Simulation summary

| Formula | Symmetry | System | measured | Functional | Remark | Atomic volume [Å³/atom] |
|---|---|---|---|---|---|---|
| La5ScO9 | Cm | - | - | PET-MAD-S 1.6 (machine-learned potential) | - | 15.9 |
| Zr3Mg2 | R-3m | - | - | vdW-DF-C09 | - | 21.6 |
| Ba3Mg2Cu2As4 | P-3m1 | - | - | r²SCAN | - | 25.9 |
| MoRh | P-6m2 | - | - | HSE06 | - | 14.3 |
| gallium | Cmcm | 9 GPa | Ga (Cmcm) at ambient pressure: volume 18.68 Å³/atom (257 K, diffraction) | PET-OMat-S (machine-learned potential) | doubtful: it relaxed to a cell whose proportions differ from the given one's by over 8% | 16.7 |
| Mg2Ti2Pd | I4/mmm | - | - | HSE06 | - | 18.0 |
| Rb2Cu2SSe | Amm2 | - | - | GGA-PBEsol | - | 30.7 |
| Rb2LiAlF6 | P-3m1 | under biaxial strain of -3% in the (11-20) plane | - | r²SCAN | - | 14.0 |
| D022 TaPd3 | I4/mmm | +3% biaxial strain in the (001) plane | unstrained TaPd3 (I4/mmm): volume 15.01 Å³/atom (diffraction) | HSE06 | - | 15.5 |
| Hg2SnSiBi4 | I-4 | - | - | LDA | - | 34.3 |
| C54 RuAl2 | - | 3 GPa | - | r²SCAN | - | 13.5 |
| ScIn3GaN5 | R3m | under biaxial strain of -1.5% in the (0001) plane | - | r²SCAN | - | 14.2 |
| Ba3SnS4 | Pmm2 | 4 GPa | - | AM05 | - | 27.2 |
| Sr2Bi2O7 | Imma | under biaxial strain of +0.5% in the (010) plane | - | r²SCAN | - | 15.2 |
| Zn2CdHgS3Se | Pm | under biaxial strain of +2.4% in the (001) plane | - | GGA-PBEsol | - | 23.3 |
| NaCl-type sodium bromide | - | - | volume 26.64 Å³/atom (diffraction) | GGA-PBEsol | - | 26.1 |